At the DD-RSH-CAM with spin-orbit coupling level, CuAl₅S₈ in P-42m, no. 111 shows a calculated VBM–CBM gap of 3.6 eV. According to HSE06, MnPtO₄ in I4₁md, no. 109 has a calculated VBM–CBM gap of 1.3 eV. At the HSE06 level, AsN₉ in P2₁/c, no. 14 shows a calculated VBM–CBM gap of 4.5 eV. At the DD-r2SCANH with spin-orbit coupling level, Ba3Pb2(BO3)3Cl in C2221 shows a calculated VBM–CBM gap of 5.0 eV. At the r2SCAN+rVV10 level, Ag₂VO₂(PO₄) (silver vanadium phosphorus oxide) in C2/m, no. 12 shows a calculated VBM–CBM gap of 1.9 eV. At the r²SCAN level, Sc₂MoGe₂ in P4/mbm, no. 127 shows a calculated VBM–CBM gap of 0.0 eV. In experiments on Cd0.2Zn0.8S (alloy, F-43m), the band gap is 3.25 eV (film, 190 nm, optical absorption). According to HSE06, ordered Cd₀.₂Zn₀.₈S in R3m, no. 160 has a calculated VBM–CBM gap of 2.8 eV. According to G0W0 with spin-orbit coupling, KScGe2O6 in C2/c has a calculated VBM–CBM gap of 6.6 eV. According to HSE06, Pb2O3 in P21/c has a calculated VBM–CBM gap of 2.0 eV. When BaAg2GeS4 (I-42m) is measured, the band gap is 2.02 eV (tetragonal). According to HSE06, BaAg₂GeS₄ in I-42m, no. 121 has a calculated VBM–CBM gap of 1.7 eV. At the DD-r2SCANH with spin-orbit coupling level, ordered MgSn₀.₅Si₀.₅N₂ in I-42m, no. 121 shows a calculated VBM–CBM gap of 3.3 eV. According to HSE06, SrCaYBiO₆ in P-1, no. 2 has a calculated VBM–CBM gap of 3.8 eV.